First-principles data

- intermetallic Mg6IrPd2 (P-3m1): LAK volume 17.5 Å³ per atom
- intermetallic BaSrAu4 (C2/m): PET-OMat-S (machine-learned potential) volume 28.0 Å³ per atom
- chromium boride (CrB4) (Immm): PET-OMAD-S (machine-learned potential) volume 7.3 Å³ per atom; vs experiment: volume 7.45 Å³/atom (diffraction)
- HfRuIBr5 (Cm): HSE06+D3 volume 31.9 Å³ per atom
- CdSiP2 (I-42d): DFT (PBEsol) volume 21.0 Å³ per atom
- barium palladium oxide (BaPdO3) (P63mc), [11-20] axis strained uniaxially by +2.4%: BLYP volume 16.7 Å³ per atom
- intermetallic Sc3Ni2Zn (P4/mmm): BLYP volume 17.1 Å³ per atom
- intermetallic ZrAl3 (R-3m): r2SCAN meta-GGA volume 17.0 Å³ per atom; vs experiment: ZrAl3 (I4/mmm): volume 17.28 Å³/atom (diffraction)
- S1 Se1 Zr1 (P21/m): r2SCAN+rVV10 volume 24.4 Å³ per atom
- cubic double perovskite Ba2LuBiO6: BLYP+D3 volume 16.5 Å³ per atom
- barium palladium germanide (BaPdGe3) (Fmm2): SevenNet-l3i5 (machine-learned potential) volume 22.5 Å³ per atom
- Ru2PtIn (I4/mmm): SG4 volume 15.1 Å³ per atom